Calculated properties

When Ge2SbAsS5 (space group P3m1) is calculated with rev-vdW-DF2, the enthalpy of formation is -0.31 eV/atom.
We ran optB88-vdW on hexagonal intermetallic CuIn3 (space group P6_3/mmc) (remark: doubtful: it includes the strain energy of another functional's geometry) and found that its energy difference ΔE with respect to the C2/m phase is 68.44 meV per atom.
We ran GGA-PBEsol on orthorhombic AuK3H4O4 (space group Imm2) and found that its theoretical band gap is 0.19 eV.
When tetragonal intermetallic Re2Zn (space group I4/mmm) is calculated with GGA-PBE (remark: without LO-TO splitting), the top zone-centre optical mode is 222 cm^-1.
When willemite-II Si3N4 (ε_biax = +1% in the (111) plane) is calculated with GGA-PBE, the mean biaxial stress (tension positive) is 5.791 GPa.
We ran GGA-PBE on hexagonal praseodymium iron phosphide Pr2Fe12P7 (space group P-6) and found that its volume is 12.5 Å³/atom.
We ran r²SCAN on trigonal Ti2Si3C5 (space group P3m1) (uniaxial strain ∥ [0001]: +1%, transverse dimensions constant) and found that its mean electronic dielectric constant ε_∞ is 10.39 and its n_∞ (orientational average) is 3.223.
We ran GFN1-xTB (tight binding) on SnSi4C5 (space group I-4m2) (+3.6% shear strain between [100] and [001]) and found that its electron effective mass is 0.45 m_0.
We ran GFN1-xTB (tight binding) on Ga4AlAs5 (space group Cm) and found that its Voigt–Reuss–Hill shear modulus is 28.90 GPa and its modulus of elasticity (Hill average) is 73.94 GPa.
When rutile GeO2 is calculated with MACE-MPA-0+D3(BJ) (machine-learned potential), the Voigt–Reuss–Hill shear modulus is 134.2 GPa, the modulus of elasticity (Hill average) is 333.3 GPa, the elastic modulus C11 is 293.5 GPa, the elastic modulus C12 is 159.1 GPa, the elastic modulus C13 is 147.9 GPa and the elastic modulus C33 is 478.6 GPa. As measured, it has a shear modulus of 150.8 GPa (rutile structure, 298 K, isotropic average), a Young's modulus of 378 GPa (tetragonal, isotropic average), a C11 of 337.2 GPa (rutile structure, 298 K), a C12 of 188.2 GPa (single crystal, ultrasonics), a C13 of 187.4 GPa (rutile structure, 298 K) and a C33 of 599.4 GPa (rutile structure, 298 K).
We ran HSE06@PBE on orthorhombic ordered Hf0.75Zr0.25O2 (space group Amm2) (sheared by +3.38% between the [010] and [100] axes) and found that its theoretical minimum direct energy gap is 6.264 eV.
We ran GGA-PBE on hexagonal intermetallic Ta3Sn (space group P6_3/mmc) and found that its density of states within about 0.2 eV of the Fermi energy is 1.083 states/eV per atom.
We ran GGA-PBE on tetragonal rubidium silver oxide RbAgO (space group I4/mmm) and found that its volume is 25.6 Å³/atom. Measurements on it find a volume of 23.74 Å³/atom (diffraction).
When beta-InSe (space group P63/mmc) (-4.5% biaxial strain in the (0001) plane, other dimensions held) is calculated with PBE+D3 (remark: without LO-TO splitting), the top zone-centre optical mode is 243 cm^-1. In the lab, unstrained InSe (P63/mmc) shows a highest zone-centre phonon of 227 cm⁻¹ (micro-Raman at room temperature).
We ran r²SCAN+D3(BJ) on alpha-Bi2SeO5 (remark: doubtful) and found that its electron effective mass is 0.75 m_0.
We ran PET-MAD-S 1.6+D3(BJ) (machine-learned potential) on wurtzite CdS (ε_biax = -1.2% in the (0001) plane) and found that its volume is 24.7 Å³/atom. Experiment gives unstrained CdS (P63mc) a volume of 25.12 Å³/atom (diffraction).